Simulation summary

Compound & Space group & System & lab value & Method & Remark & Result \\
\hline
Hf2TiSnO8 & P2 & N replacing O (site 4 of 4), 1 of 32 replaced & - & PBE & - & cell spin magnetic moment 1 μ_B; maximum atom-resolved spin moment 0.604 μ_B \\
B4N3P(11-20) & P3m1 & 6.7 Å thin film & - & PBEsol & - & electron affinity χ 3.86 eV \\
PtNiGeSi & Pm & neutral Ge vacancy (8-fold site), 32-atom cell & - & r2SCAN & - & near-Fermi-level density of states (DOS, window half-width ≈ 0.4 eV) 0.291 states/eV per atom \\
ScGa3O6 & R-3 & - & - & optB88-vdW & doubtful: it includes the strain energy of another functional's geometry & ΔE_mix vs. R-3 Ga2O3 and R-3 Sc2O3 21.37 meV atom⁻¹ \\
L21 Ni2MnSn & - & - & saturation moment per atom = 1.012 μB (saturation magnetisation) & PBE & - & magnetization M 1.01 μB per atom \\
NiAs-type SnCu(10-10) & P63/mmc & 7.1 Å thin film & - & LDA & - & work function Φ 4.43 eV \\
ScInO3(11-20) & R3c & 10.8 Å thin film & - & PBEsol & - & mean nearest-neighbor separation 2.046 Å; film thickness (nucleus to nucleus) 10.03 Å; shortest interatomic distance d_min 1.910 Å \\
Sc2Ni2SnTe & R3m & - & - & PET-OMat-S (machine-learned potential) & - & cell volume per atom 19.2 Å3/atom \\
CdMgS2 & P3m1 & Mn replacing Cd, 1 of 9 replaced & - & AM05 & - & theoretical largest gap near EF 1.612 eV; theoretical electronic gap between occupied and empty levels 1.612 eV \\
Mg2PtSi & P63/mmc & Ni replacing Pt, 1 of 8 replaced & - & PBE & - & near-Fermi-level density of states (DOS, window half-width ≈ 0.4 eV) 0.221 states/eV per atom \\
ilmenite CoTiO3 & - & - & formation enthalpy = -1207 kJ/mol, or -2.5027 eV/atom (298 K) & PBE & doubtful: it includes the strain energy of another functional's geometry & ΔEf -2.11 eV per atom \\
CaZn2As2(11-20) & P-3m1 & 6.3 Å thin film & - & PBE+D3 & doubtful: it includes the strain energy of another functional's geometry & E_surf 0.91 J m⁻² \\
NaLaOSe(11-20) & R3m & 8.0 Å thin film & - & PBE+D3 & - & electron affinity χ 1.78 eV \\
rhombohedral BiFeO3 & R3c & Co substituting for Fe, 1 in 6 & - & RPBE & - & cell spin magnetic moment 1 μ_B; maximum atom-resolved spin moment 3.796 μ_B \\
CaMg(100) & Cmmm & 5.9 Å thin film & - & PBE & - & near-Fermi-level density of states (DOS, window half-width ≈ 0.2 eV) 1.068 states/eV per atom \\
TiPtSi2 & Pmn21 & - & - & PET-OMAD-S (machine-learned potential) & - & lowest q = 0 optical phonon frequency ν_opt (minus sign if imaginary) 99.04 cm^-1 \\
NiCo2S4 & I41/amd & neutral S-on-Ni antisite defect, supercell of 28 atoms & - & revTPSS & - & near-Fermi-level density of states (DOS, window half-width ≈ 0.4 eV) 0.507 states/eV per atom \\
rocksalt CsI(110) & - & 13.5 Å thin film & - & PBE & doubtful: it includes the strain energy of another functional's geometry & E_surf 0.13 J m⁻² \\
Al5GaN6(10-10) & P31m & 14.1 Å thin film & - & PBEsol+D3 & - & electron affinity χ 2.93 eV \\
Ge2InSbTe5 & P3m1 & neutral Ge vacancy (site 2 of 2), 36-atom cell, μi = μi(pure element) & - & rVV10 & - & ΔEf 1.00 eV \\
antifluorite Li2Se(110) & - & 12.8 Å thin film & - & HSE06@PBE & - & ionization energy 5.83 eV \\
Pb4Ti2Sb2O13 & Imm2 & neutral Sb vacancy, supercell of 42 atoms & - & HSE06 & - & theoretical largest gap near EF 0.677 eV; theoretical electronic gap between occupied and empty levels 0.392 eV; cell spin magnetic moment 1 μ_B; maximum atom-resolved spin moment 0.616 μ_B \\
RuPdNiSi6(100) & I4mm & 3.9 Å thin film & - & PBE & - & mean nearest-neighbor separation 2.361 Å; film thickness (nucleus to nucleus) 3.248 Å; shortest interatomic distance d_min 2.254 Å \\
ZrOsP & P31m & S replacing P (next to 6 Os and 3 Zr), 1 of 9 replaced & - & LDA & doubtful: it includes the strain energy of another functional's geometry & energy of substitution 0.66 eV \\
TaMoS4 & P-6m2 & neutral Mo-on-Ta antisite defect, 24-atom cell, μi = μi(pure element) & - & optB86b-vdW & doubtful: it includes the strain energy of another functional's geometry & ΔEf 0.36 eV \\
SiSn & Imm2 & neutral Sn vacancy (site 3 of 3), Si-rich limit, 30-atom supercell & - & vdW-DF-C09 & doubtful: it includes the strain energy of another functional's geometry & ΔEf 1.70 eV \\
In2SeS & R3m & - & - & r²SCAN+D3(BJ) & - & unit-cell edge length a 3.949 Å; c lattice constant 49.63 Å \\
TiMoAl4(001) & C2/m & 18.1 Å thin film & - & PBEsol & - & near-Fermi-level density of states (DOS, window half-width ≈ 0.2 eV) 0.498 states/eV per atom \\
Mg8As4Br3Cl & R-3m & - & - & r2SCAN & doubtful: it includes the strain energy of another functional's geometry & ΔEf -1.09 eV per atom \\
TiN(001) & - & 14.9 Å thin film & - & MEAM (force field) & - & E_surf 1.30 J m⁻² \\
C & - & N substituting for C in a sheet, 1 in 32 & - & SCC-DFTB+LJ (tight binding) & doubtful & cell spin magnetic moment 0.000 μ_B; maximum atom-resolved spin moment 0.000 μ_B \\
Hf2CN & P-3m1 & - & - & PET-MAD-S 1.6 (machine-learned potential) & - & cell volume per atom 12.0 Å3/atom \\